DFT results

Task: estimate the PBEsol result for Mg5CdPt4Au2 (space group I4/mmm) (at 15 GPa) (remark: without LO-TO splitting).
Answer: highest Γ-point phonon frequency 366 cm-1

Q: What does LDA give for tetragonal CdNa2GeS4 (space group #121)?
A: The hole conductivity effective mass (directional harmonic mean) is 1.074 mₑ.

Q: What does LDA give for monoclinic PtSr2TeO6 (space group #12)?
A: The ΔH_f is -2.16 eV/atom.

Q: What does r2SCAN+D3(BJ) give for rhombohedral CuCrSi2Te6 (space group #146)?
A: The D(E) averaged from about 0.4 eV below to about 0.4 eV above E_F is 0.453 states/eV per atom, the spin polarization near E_F is -0.06 %, the highest Γ-point phonon frequency of the simulation cell is 477.4 cm-1, the largest single-site spin moment (m_max) is 3.218 Bohr magnetons and the excess enthalpy over a mechanical mixture of R-3 CrSiTe3 and R-3 CuSiTe3 is 18.51 meV per atom.

Q: What does EAM (force field) give for orthorhombic AuPt2 (space group #69)?
A: The highest Γ-point phonon frequency of the simulation cell is 147.5 cm-1.

Task: estimate the r2SCAN result for tetragonal CuK4RbO2Te (space group #123).
Answer: static ε_r 7.0

Task: estimate the r2SCAN+rVV10 result for monoclinic Al2Ga2As3Sb (space group #5) (-1% equibiaxial strain in (001)).
Answer: energy relative to the unstrained structure 2.031 meV per atom and mean biaxial stress (tension positive) -1.366 GPa

Q: What does PBEsol+U give for monoclinic Zn3LiKO4 (space group #8)?
A: The calculated smallest direct gap is 2.167 eV.

Task: estimate the r2SCAN+SOC result for hexagonal RhTiSc (space group #189).
Answer: D(E) averaged from about 0.2 eV below to about 0.2 eV above E_F 1.147 states/eV per atom

Task: estimate the LDA result for trigonal RhLiS2 (space group #164) (+1.5% [0001]/[1-100] shear strain).
Answer: energy relative to the unstrained structure 0.386 meV per atom and τ_shear 0.550 GPa

Q: What does r2SCAN-L give for tetragonal ZnCuPt (space group #107)?
A: The cell volume per atom is 13.6 Å^3/atom.

Task: estimate the rigid-ion Morse (force field) result for rhombohedral MnSiO3 (space group #148).
Answer: cell volume per atom 9.8 Å^3/atom
Measurements on MnSiO3 (P-1) find a volume of 11.60 Å³/atom (diffraction).

Q: What does PBEsol give for monoclinic NbTaSnO6 (space group #8)?
A: The cell volume per atom is 14.4 Å^3/atom.

Task: estimate the PBEsol result for tetragonal InP (space group #87) (at a pressure of 1 GPa).
Answer: lowest optical phonon frequency at Γ (imaginary shown as negative) 41.86 cm-1

Q: What does r2SCAN give for tetragonal LaBaS2F (space group #129) (+1% equibiaxial strain in (100))?
A: The energy relative to the unstrained structure is 1.573 meV per atom and the mean biaxial stress (tension positive) is 0.965 GPa.

Task: estimate the MACE-MPA-0 (machine-learned potential) result for TaAl2W6Ti3 (space group Imm2).
Answer: VRH shear modulus G 77.79 GPa, VRH-averaged elastic modulus E 206.3 GPa, highest Γ-point phonon frequency of the simulation cell 307.1 cm-1, excess enthalpy over a mechanical mixture of Imm2 TaW2Ti and Imm2 AlW2Ti 10.92 meV per atom, Poisson's ratio (Hill) 0.326 and isotropic aggregate V_P 4.852 km/s

Q: What does HSE06+BSE give for trigonal YLaO3 (space group #156) ((1,1) superlattice) (remark: doubtful)?
A: The binding energy E_b of the lowest-energy direct exciton is 0.657 eV, the energy of the first bright exciton is 5.327 eV and the index of refraction n at a wavelength of 589 nm accounting for electron-hole attraction is 2.190.

Task: estimate the optPBE-vdW result for orthorhombic ZrSe5 (space group #63) ([001] axis strained uniaxially by -1.6%) (remark: without LO-TO splitting).
Answer: highest Γ-point phonon frequency 289 cm-1

Task: estimate the HSE06 result for CaYPt2 (space group P4/mmm) (+1.5% uniaxial strain along [001]).
Answer: lowest optical phonon frequency at Γ (imaginary shown as negative) 69.03 cm-1

Task: estimate the PET-OMat-S (machine-learned potential) result for cubic TlAu2Y (space group #225).
Answer: cell volume per atom 22.4 Å^3/atom

Q: What does HSE06 give for orthorhombic NiPtGeSi (space group #25)?
A: The cell volume per atom is 13.7 Å^3/atom.

Q: What does rev-vdW-DF2 give for zinc-blende MnTe?
A: The cell volume per atom is 31.2 Å^3/atom.
Experimentally, MnTe (P63/mmc) has a volume of 25.25 Å³/atom (diffraction).

Q: What does AM05 give for MnCo2Pd (space group P4mm)?
A: The magnetic moment per atom is 1.82 μB per atom.

Q: What does PBEsol+D3(BJ) give for tetragonal Cd4MgSe5 (space group #82) (remark: doubtful: it includes the strain energy of another functional's geometry)?
A: The ΔH_f is -0.60 eV/atom.

Q: What does PBEsol give for tetragonal AlLaLi2O4 (space group #121) (+0.8% equibiaxial strain in (110))?
A: The cell volume per atom is 11.2 Å^3/atom.

Q: What does AM05 give for D022 Al3Zr?
A: The D(E) averaged from about 0.2 eV below to about 0.2 eV above E_F is 0.344 states/eV per atom and the avg. Fermi velocity v_F is 5.917 10⁵ m/s.

Task: estimate the rVV10 result for monoclinic Be2Pb4S3Se3 (space group #12) (remark: doubtful: it includes the strain energy of another functional's geometry).
Answer: ΔH_f -0.53 eV/atom

Q: What does HSE06 give for tetragonal Al3MoY4 (space group #139)?
A: The D(E) averaged from about 0.2 eV below to about 0.2 eV above E_F is 0.339 states/eV per atom.

Q: What does PBEsol give for orthorhombic Ti3HfN2 (space group #38)?
A: The cell volume per atom is 12.8 Å^3/atom.

Q: What does PET-OMat-S (machine-learned potential) give for tetragonal Co2IrNb (space group #123)?
A: The bulk modulus K is 243 GPa.

Q: What does WC give for tetragonal AlBAs2 (space group #115)?
A: The cell volume per atom is 18.0 Å^3/atom.

Q: What does LDA give for orthorhombic GaInSb2 (space group #25)?
A: The ΔH_f is 0.03 eV/atom.